DFT results

r²SCAN+SOC run on Nb3AlC2 (P63/mmc, hexagonal) finished: calculated band gap = 0.00 eV
PBE0@PBE run on InPS4 (I-4), -1.5% uniaxial strain along [001] finished: calculated band gap = 4.07 eV [observed: unstrained InPS4 (I-4): band gap = 3.44 eV]
HSE06@PBE run on ordered W0.5Mo0.5SSe (P3m1, trigonal), uniaxial [11-20] strain of +2% finished: calculated band gap = 1.15 eV [observed: W0.5Mo0.5SSe (alloy, P63/mmc): optical gap = 1.74 eV (nanostructure, UV-Vis absorbance)]
HSE06@PBE run on hexagonal GaS finished: calculated band gap = 2.31 eV [observed: band gap = 2.62 eV (beta, hexagonal layered, single crystal, 10 K, optical transmission)]